First-principles data

Mg2Zn3S4Te (R3m)
functional: PBEsol
E_form: -0.87 eV/atom

antiperovskite Sc3InN (Pm-3m), uniaxial [111] strain of -3%, laterally clamped
functional: LDA
lowest zone-centre optic mode frequency (negative when imaginary): 158.4 cm-1

SnFCl (P4/nmm)
functional: PBEsol
lowest zone-centre optic mode frequency (negative when imaginary): -51.92 cm-1

magnesium germanium nitride (I-42d)
functional: revTPSS
electron band mass: 0.22 m0

La3Ga2 (I4/mmm)
functional: PBEsol
cell volume per atom: 26.8 A^3/atom

MnGa2Al6 (P-62m)
functional: PET-OMat-S (machine-learned potential)
C44: 21.54 GPa
Hill-averaged Poisson ratio: 0.345
longitudinal wave speed cL in a polycrystal: 5.495 km s⁻¹
aggregate shear-wave velocity VS: 2.676 km s⁻¹
Debye temperature from elastic wave velocities: 355.3 K

Ca2In4S5O3 (Cm)
functional: HSE06
remark: doubtful: it includes the strain energy of another functional's geometry
formation energy referenced to the Fd-3m phases of CaIn2O4 and CaIn2S4: 73.80 meV/atom

ZrRu3B (Pm-3m)
functional: SevenNet-0 (machine-learned potential)
remark: without LO-TO splitting
maximum zone-center phonon frequency (no LO-TO splitting): 462 cm-1

MnAu2 (Immm)
functional: PBEsol+SOC
density of states within about 0.2 eV of the Fermi energy: 0.326 states/eV per atom
maximum atom-resolved spin moment: 3.840 Bohr magnetons
maximum absolute local orbital moment: 0.014 Bohr magnetons
lab value: MnAu2 (CaC2 type, I4/mmm): ordered moment = 3 μB (for Mn)

NiAlGe (P4/nmm)
functional: r²SCAN
ρph(300 K) in the ab plane: 13.42 μΩ·cm
phonon-limited resistivity along the c axis at room temperature: 22.53 μΩ·cm
electron-phonon coupling constant λ: 0.346
electron mean free path at room temperature: 8.604 nm

YScAgIn (F-43m)
functional: HSE06
density of states within about 0.2 eV of the Fermi energy: 0.496 states/eV per atom
Fermi velocity averaged over the Fermi surface: 4.074 10⁵ m/s

Al2B3N5 (R3m), -2.25% biaxial strain parallel to (0001)
functional: r2SCAN+D3(BJ)
cell volume per atom: 7.3 A^3/atom

Lu4SnC2Sb (P-6m2), in the unit cell of Sc4SnC2Sb
functional: r²SCAN
remark: without LO-TO splitting
maximum zone-center phonon frequency (no LO-TO splitting): 571 cm-1

KInS2 (I-4m2)
functional: r²SCAN
cell volume per atom: 26.1 A^3/atom
lab value: KInS2 (C2/c): volume = 27.91 Å³/atom (diffraction)

Sr2AgAuPSb (Cm)
functional: PBEsol
E_form: -0.80 eV/atom

BaB2SnO6 (R-3), -1.5% biaxial strain parallel to (0001)
functional: r²SCAN
calculated bandgap: 4.58 eV

In2Sb2S3Se3 (R3m), +1% biaxial strain parallel to (0001)
functional: rVV10
cell volume per atom: 26.0 A^3/atom

HfThF8 (I-4m2)
functional: PBEsol
remark: without LO-TO splitting
maximum zone-center phonon frequency (no LO-TO splitting): 561 cm-1

Co4Rh (I4/m)
functional: PBEsol
net magnetic moment μ: 1.50 μB per atom

ZnTa2O6 (P42/mnm), -3% uniaxial strain along [001]
functional: r²SCAN
remark: without LO-TO splitting
maximum zone-center phonon frequency (no LO-TO splitting): 894 cm-1

Si5C3 (R3m), -1% uniaxial strain along [0001]
functional: non-SCC DFTB (tight binding)
remark: doubtful: it relaxed to a cell whose proportions differ from the given one's by over 8%
lowest zone-centre optic mode frequency (negative when imaginary): 117.8 cm-1

Zn6S3Te2Se (C2)
functional: PET-OMat-S (machine-learned potential)
aggregate shear-wave velocity VS: 2.374 km s⁻¹
Debye temperature from elastic wave velocities: 274.5 K

CrAu4 (C2/m)
functional: vdW-DF-C09
density of states within about 0.4 eV of the Fermi energy: 0.443 states/eV per atom
maximum atom-resolved spin moment: 3.521 Bohr magnetons
lab value: CrAu4 (Au4X structure, I4/m): ordered moment = 3.2 μB (for Cr, literature magnetic measurement)

Zn3STeSe (Cc)
functional: r²SCAN
hole effective mass (harmonic mean over directions): 0.336 m0
highest Γ-point phonon frequency of the simulation cell: 295.2 cm-1
formation energy referenced to the Cc phases of Zn3SSe2 and Zn3STe2: 9.047 meV/atom

AgAuIn2S4 (I-4)
functional: PET-OMat-S (machine-learned potential)
E_form: -0.37 eV/atom

YZrCu2Al2 (P-6m2)
functional: PBEsol
density of states within about 0.2 eV of the Fermi energy: 0.824 states/eV per atom
polycrystalline shear modulus in the Voigt-Reuss-Hill approximation: 55.61 GPa
polycrystalline Young's modulus (Hill): 140.3 GPa
C11: 190.1 GPa
C12: 63.81 GPa
C13: 68.23 GPa

Cs3SO4H (P-43m), in the unit cell of Cs3SO4F
functional: MN15-L
calculated bandgap: 1.60 eV

ScSb (P63/mmc), at 0.5 GPa
functional: r²SCAN
(V − V0)/V0: -0.708 %

Cs3SeO4F (P-43m), in the unit cell of Cs3TeO4F
functional: SevenNet-0 (machine-learned potential)
remark: without LO-TO splitting
maximum zone-center phonon frequency (no LO-TO splitting): 772 cm-1

Li3Cu2 (Fmmm)
functional: PBEsol
density of states within about 0.4 eV of the Fermi energy: 0.360 states/eV per atom
highest Γ-point phonon frequency of the simulation cell: 446.5 cm-1

Lu2Rh2Sb (Immm), on the lattice of La2Rh2Sb
functional: r²SCAN
density of states within about 0.2 eV of the Fermi energy: 0.449 states/eV per atom
intraband plasma frequency ωp (isotropic average): 3.516 eV
orientation-averaged ρλ product: 22.11 10⁻¹⁶ Ω m²

NbRu3 (P63/mmc), in the unit cell of VRu3
functional: r²SCAN
calculated bandgap: 0.00 eV
lab value: unstrained NbRu3 (phase not stated): band gap = 0 eV (a metal, no gap)